NiPtSi [F-43m] | DFT (PBE) | density of electronic states g(E) within roughly 0.2 eV on either side of the Fermi level: 0.604 states/eV per atom | average electron speed at the Fermi level: 6.703 10⁵ m/s
Sn3SiSe8 [P-3m1], -2.25% biaxial strain in the (0001) plane, other dimensions held | HSE06@PBE | calculated E_g (direct): 1.239 eV
MgO (magnesia) [P42/mnm], uniaxially strained by +2% along [001], zero transverse strain | DFT (PBEsol) | calculated band-gap energy: 3.24 eV [measured: unstrained MgO (Fm-3m): band gap = 7.7 eV (direct, optical)]
MoS2Se2Sn [P3m1], +1.6% isotropic strain within the (0001) plane | r2SCAN+rVV10 | density of electronic states g(E) within roughly 0.2 eV on either side of the Fermi level: 0.155 states/eV per atom
O5STi [Pnma], P = 3 GPa | optB88-vdW | calculated E_g (direct): 2.202 eV
orthorhombic nickel monosilicide [Pnma], +0.5% strain applied along the [010] axis | GFN1-xTB (tight binding) (remark: doubtful: it relaxed to a cell whose proportions differ from the given one's by over 8%) | volume per atom: 14.0 A^3/atom [measured: unstrained NiSi (Pnma): volume = 12.10 Å³/atom (diffraction)]
CdGeMgO6Sn [R3] | DFT-LDA (remark: doubtful: it includes the strain energy of another functional's geometry) | formation enthalpy: -1.97 eV atom⁻¹
O6Pb2SnTi [P4mm] | r2SCAN+rVV10 | calculated E_g (direct): 2.819 eV
ordered In0.25Ga0.75N [Pm], -2% strain applied along the [010] axis | DFT-LDA | hole eff. mass (directional harmonic avg.): 0.281 m0
O2PbSTi [Pmm2] | DFT (PBEsol) | volume per atom: 15.9 A^3/atom
orthorhombic chromium monoboride, -2% strain applied along the [010] axis | r2SCAN meta-GGA | volume per atom: 8.1 A^3/atom [measured: unstrained CrB (Cmcm): volume = 8.50 Å³/atom (diffraction)]
Ag4Li2O3 [P-3m1], P = 8 GPa | DFT (PBEsol) | a-axis length: 2.988 Å | lattice parameter c: 13.32 Å | crystal density: 7.952 g/cm3 | average nearest-neighbor distance: 2.122 Å | minimum distance from Li to its nearest neighbors: 1.859 Å | longest Li–X distance (X = first-shell neighbor): 1.859 Å
AuInO [P4/mmm] | DFT-LDA | density of electronic states g(E) within roughly 0.2 eV on either side of the Fermi level: 0.334 states/eV per atom | average electron speed at the Fermi level: 5.094 10⁵ m/s
Nb3Sn (triniobium tin) [Pm-3m] | PET-OMat-S (machine-learned potential) | volume per atom: 19.0 A^3/atom [measured: Nb3Sn (Pm-3n): volume = 18.33 Å³/atom (diffraction)]
B3InN4 [Imm2] | optB88-vdW | formation enthalpy: -0.19 eV atom⁻¹
GeHgNa2O4 [Pmm2] | revPBE | volume per atom: 12.8 A^3/atom
Ir2Ni6TaSi3 [Pm] | DFT (PBEsol) | formation enthalpy: -0.50 eV atom⁻¹
InAl3N4 [P3m1], at 4 GPa | DFT (PBEsol) (remark: without LO-TO splitting) | top zone-centre optical mode: 826 cm^-1
S2Se2SnTi [P3m1] | PBE+D3(BJ) | a-axis length: 3.606 Å | lattice parameter c: 11.74 Å | crystal density: 4.880 g/cm3 | average nearest-neighbor distance: 2.546 Å | minimum distance from S to its nearest neighbors: 2.436 Å | longest S–X distance (X = first-shell neighbor): 2.569 Å
rock-salt lead(II) telluride | DFT-LDA | volume per atom: 32.2 A^3/atom [measured: volume = 33.60 Å³/atom (diffraction)]
In2O [Pn-3m] | DFT (PBE) | minimum optical phonon frequency ω_min at the Γ point (imaginary modes negative): -88.44 cm^-1
diamond-cubic germanium [Fd-3m] | DFT (PBEsol) | crystal density: 5.246 g/cm3 | average nearest-neighbor distance: 2.462 Å | a-axis length: 5.687 Å | average Ge-site bond length (4 nearest neighbors): 2.462 Å [measured: density = 5.36 g/cm³ (diamond, 293 K), a = 5.658 Å (diamond, table headed low temperature)]
TaNbCN [Pm] | LAK (remark: doubtful: it includes the strain energy of another functional's geometry) | formation enthalpy: -0.47 eV atom⁻¹
Cr2Cs2O9V2 [P1] | PBE+U | a-axis length: 5.454 Å | lattice parameter b: 7.842 Å | lattice parameter c: 8.263 Å